{"compound": "defect chalcopyrite cadmium indium telluride", "method": "vdW-DF3-opt2", "volume [Å³/atom]": 35, "expt.": "volume = 34.10 Å³/atom (diffraction)"}
{"compound": "RbLi2SeCl", "space_group": "I4mm", "method": "PET-OMAD-S (machine-learned potential)", "bulk modulus [GPa]": 19}